{"formula": "CaCu5-type LaCo5", "sg": "P6/mmm", "case": "+2.4% biaxial strain in the (11-20) plane", "xc": "PBEsol", "volume [Å³ per atom]": 14.0, "expt.": "unstrained LaCo5 (P6/mmm): volume 14.96 Å³/atom (diffraction)"}
{"formula": "GeO8Si2Zr", "sg": "Pm", "xc": "PBEsol", "volume [Å³ per atom]": 9.4}
{"formula": "B2N3Sc", "sg": "P6_3/mcm", "xc": "rev-vdW-DF2", "volume [Å³ per atom]": 13.2}
{"formula": "CsCl-type RuTi", "case": "under biaxial strain of -2.4% in the (001) plane", "xc": "r²SCAN", "volume [Å³ per atom]": 14.0, "expt.": "unstrained RuTi (Pm-3m): volume 14.42 Å³/atom (diffraction)"}
{"formula": "ordered CdS0.5Te0.5", "sg": "R3m", "xc": "PBEsol", "volume [Å³ per atom]": 29.3}
{"formula": "Ruddlesden-Popper O4Sr2Zr", "sg": "I4/mmm", "case": "+1% [110] uniaxial strain", "xc": "r²SCAN", "volume [Å³ per atom]": 15.6}
{"formula": "CdGa2GeO8Zn2", "sg": "Cm", "case": "-1.5% [010] uniaxial strain", "xc": "PBE", "volume [Å³ per atom]": 11.6}
{"formula": "ordered Sn0.375Si0.625", "sg": "Cmm2", "case": "+2% [100] uniaxial strain", "xc": "SCAN", "volume [Å³ per atom]": 25.3}
{"formula": "Al2AsGa2Sb3", "sg": "Pm", "xc": "MACE-MPA-0 (machine-learned potential)", "volume [Å³ per atom]": 28.1}
{"formula": "ordered In0.5Ga0.5Te", "sg": "I222", "case": "under biaxial strain of +1% in the (010) plane", "xc": "PBE", "volume [Å³ per atom]": 31.6}
{"formula": "intermetallic AgAl", "sg": "Cmmm", "case": "at 5 GPa", "xc": "PBEsol", "volume [Å³ per atom]": 15.8, "expt.": "AgAl (R-3m) at ambient pressure: volume 17.18 Å³/atom (diffraction)"}
{"formula": "CdI2-type Se2Sn", "xc": "rev-vdW-DF2", "volume [Å³ per atom]": 26.3, "expt.": "volume 25.74 Å³/atom (diffraction)"}
{"formula": "ordered Sn0.5Si2.5C", "sg": "Cm", "xc": "GFN1-xTB (tight binding)", "volume [Å³ per atom]": 17.1}
{"formula": "B2 AlCo", "case": "at 3 GPa", "xc": "r²SCAN", "volume [Å³ per atom]": 11.2}
{"formula": "ZnSnP2 (zinc tin phosphide)", "sg": "Pmn2_1", "xc": "LDA", "volume [Å³ per atom]": 21.9}
{"formula": "TaMo2ReS8 (tantalum molybdenum rhenium sulfide)", "sg": "Pmm2", "xc": "r2SCAN+D3(BJ)", "volume [Å³ per atom]": 18.1}
{"formula": "cubic O3SrTi", "sg": "Pm-3m", "case": "under biaxial strain of +4.5% in the (001) plane", "xc": "r2SCAN+rVV10", "volume [Å³ per atom]": 12.7, "expt.": "unstrained O3SrTi (Pm-3m): volume 11.91 Å³/atom (diffraction)"}
{"formula": "MnN2Si", "sg": "Pna2_1", "xc": "SevenNet-0 (machine-learned potential)", "volume [Å³ per atom]": 11.1, "expt.": "volume 10.83 Å³/atom (diffraction)"}
{"formula": "RuWO5 (ruthenium tungsten oxide)", "sg": "Amm2", "case": "under biaxial strain of +0.75% in the (010) plane", "xc": "CHGNet 0.3.0 (machine-learned potential)", "volume [Å³ per atom]": 13.6}
{"formula": "rock-salt InN", "sg": "Fm-3m", "xc": "PBE", "volume [Å³ per atom]": 12.9, "expt.": "InN (P63mc): volume 15.39 Å³/atom (diffraction)"}
{"formula": "Ge3O8Zr", "sg": "C222", "case": "under biaxial strain of -0.5% in the (001) plane", "xc": "PBE", "volume [Å³ per atom]": 11.8}
{"formula": "intermetallic MoIr", "sg": "P-6m2", "xc": "rSCAN", "volume [Å³ per atom]": 14.8, "expt.": "MoIr (Pmma): volume 14.64 Å³/atom (diffraction)"}
{"formula": "Ba3HfSn2O9 (barium hafnium tin oxide)", "sg": "P4/mmm", "xc": "PBEsol", "volume [Å³ per atom]": 14.1}
{"formula": "Ge3N8Zr3", "sg": "R3", "case": "under biaxial strain of -2% in the (0001) plane", "xc": "PBEsol", "volume [Å³ per atom]": 12.1}